Simulation summary

Calculations on PdTe (palladium monotelluride) [P42/mmc, No. 131] with DFT-LDA yield a calculated VBM–CBM gap of 0.00 eV. In experiments on PdTe (P63/mmc), the band gap is 0 eV (a metal, no gap).
Calculations on PbBi2ZrO6 [R3, No. 146] with DFT (PBEsol) yield a calculated VBM–CBM gap of 2.18 eV.
With PBEsol+DMFT, we obtain for LaZrCo2Si2 [P-3m1, No. 164] (-2% biaxial strain in the (0001) plane) a calculated VBM–CBM gap of 0.00 eV.
With vdW-DF3-opt2, we obtain for TeS2 (tellurium disulfide) [R-3m, No. 166] (-3% biaxial strain in the (0001) plane, other dimensions held) a calculated VBM–CBM gap of 0.45 eV.